formula  symmetry  case  theory  remark  result  experimental value
W2MoReS8  P3m1  -  GFN1-xTB (tight binding)  doubtful: it relaxed to a cell whose proportions differ from the given one's by over 8%  cell volume per atom 17 Å^3/atom  -
rock salt yttrium nitride  Fm-3m, #225  under biaxial strain of -0.8% in the (001) plane  PBE0  -  calculated minimum direct band gap 2.252 eV  unstrained YN (Fm-3m): smallest direct gap = 1.45 eV (powder, optical absorption edge)
LuAP  R3m, #160  under biaxial strain of -2% in the (0001) plane  PBE0@PBE  -  calculated minimum direct band gap 6.375 eV  -
VRuN2  P-6, #174  -  MACE-MPA-0 (machine-learned potential)  -  lowest ω_opt(Γ) (< 0 if imaginary) -94.46 cm^-1  -
ordered Mg0.6Zn0.4O  R-3m, #166  [0001] axis strained uniaxially by +3%  DFT (PBEsol)  -  calculated energy band gap 2.6 eV  -
potassium hexabromostannate  Fm-3m, #225  pressure: 2 GPa  DFT (PBE)  -  m_e* 0.26 m_e  -
WZ indium phosphide  -  [0001] axis strained uniaxially by -1%  Vashishta (force field)  -  cell volume per atom 26 Å^3/atom  unstrained InP (F-43m): volume = 25.41 Å³/atom (diffraction)
sodium iodide  Fm-3m, #225  -  r2SCAN meta-GGA  -  a-axis lattice constant 6.450 Å; calculated density 3.711 g/cm³; average nearest-neighbor distance 3.225 Å  a = 6.46 Å (300 K), density = 3.67 g/cm³ (nominal density)
BaGa2B2  I4/mmm, #139  -  PET-OMat-S (machine-learned potential)  -  C44 47.40 GPa; ν_H 0.230; longitudinal acoustic velocity (polycrystalline average) 4.537 km s⁻¹; shear sound speed (polycrystalline) 2.687 km s⁻¹; Debye temperature (elastic) 340.9 K  -
T1-phase sodium niobate  Cmcm, #63  -  MACE-MPA-0 (machine-learned potential)  -  cell volume per atom 12 Å^3/atom  NaNbO3 (Pbcm): volume = 11.88 Å³/atom (diffraction)
titanium disulfide  -  atomically thin sheet  DFT (PBEsol)  -  lowest ω_opt(Γ) (< 0 if imaginary) 191.9 cm^-1  -
ordered In0.5Al0.5YN2  P-4m2, #115  -  PET-OMat-S (machine-learned potential)  -  ΔE_f -1.0 eV/atom  -
tin antimonide  P6/mmm, #191  pressure: 6 GPa  DFT (PBEsol)  -  D(E) averaged from about 0.2 eV below to about 0.2 eV above E_F 0.472 states/eV per atom; ⟨v_F⟩ 14.26 10⁵ m/s  -
β-Zn2V2O7  C2/m  -  PBE0  -  calculated energy band gap 4.2 eV  -
ordered InTe0.5Se0.5  R3m, #160  -  PBE+D4  -  cell volume per atom 32 Å^3/atom  -
GeZnSSe  P-6m2, #187  -  HSE06@PBE  -  calculated minimum direct band gap 1.241 eV  -